Simulation summary

PBE predicts that rhombohedral Fe4PbSi3 in R3 has a magnetic moment per atom of 0.49 μB/atom.
PET-OMat-S (machine-learned potential) gives trigonal CdPbSe2 in P3m1 a volume per atom of 34.9 Å3/atom.
PBE predicts that tetragonal ordered Mg0.5Zn0.5O in P4/mmm has a lowest Γ-point phonon frequency excluding acoustic modes (imaginary reported as negative) of 181.2 cm-1 and a ⟨ε∞⟩ of 4.308.
LDA gives trigonal ReSTe in P3m1 a density of states N(E) averaged over approximately EF ± 0.4 eV of 0.709 states/eV per atom.
PBE gives tetragonal ZrSiO4 in P-421m a formation energy per atom of -2.86 eV per atom. In the lab, ZrSiO4 (I41/amd) shows a formation enthalpy of -2034 kJ/mol.
HSE06 predicts that Rb3ScI6 in Fm-3m (on the lattice of K3ScI6) has a calculated energy band gap of 3.63 eV.
MACE-MPA-0 (machine-learned potential) gives monoclinic NaYC2O6 in C2 (-1.6% uniaxial strain along [100]) a volume per atom of 12.4 Å3/atom.
PBEsol predicts that Li2CeAs2 in P-3m1 has a calculated energy band gap of 0.61 eV.
r2SCAN+D4 gives cubic Se in Pm-3m (started as Pm-3m) a density of states N(E) averaged over approximately EF ± 0.2 eV of 0.461 states/eV per atom and a Fermi-surface average of vF of 16.76 10⁵ m/s.
PET-MAD-S 1.6+D3(BJ) (machine-learned potential) gives skippenite (Bi2Se2Te) in R-3m a volume per atom of 30.7 Å3/atom. Experiment gives it a volume of 29.43 Å³/atom (diffraction).
PBEsol gives hexagonal Ba2H3NO6 in P-62m (+3.6% biaxial strain in the (0001) plane, other dimensions held) a mean distance to the closest neighbouring atom of 1.380 Å, a minimum distance from Ba to its nearest neighbors of 2.808 Å and a largest Ba–ligand distance in the first coordination shell of 3.091 Å.
RPBE gives monoclinic HfVO4 in Pc (spins alternating (001) planes) a magnetic moment per atom of 0.00 μB/atom.
PBE+D3(BJ) predicts that InGa3Se3S in P3m1 (+3% uniaxial strain along [1-100]) has a lowest Γ-point phonon frequency excluding acoustic modes (imaginary reported as negative) of 19.77 cm-1.
PBE predicts that W2Mo in Fmmm (+1.5% uniaxial strain along [100]) has a density of states N(E) averaged over approximately EF ± 0.2 eV of 0.525 states/eV per atom, a strain energy of 4.166 meV/atom and a uniaxial stress (+ tensile, − compressive) of 5.462 GPa.
GFN1-xTB (tight binding) gives monoclinic ordered Al0.75Ga0.25P in Cm a volume per atom of 21.7 Å3/atom.
GFN1-xTB (tight binding) gives cubic ordered Sn0.25Si0.75C in P-43m (+1% uniaxial strain along [111]) (remark: without LO-TO splitting) a highest Γ-point phonon frequency of 722 cm-1.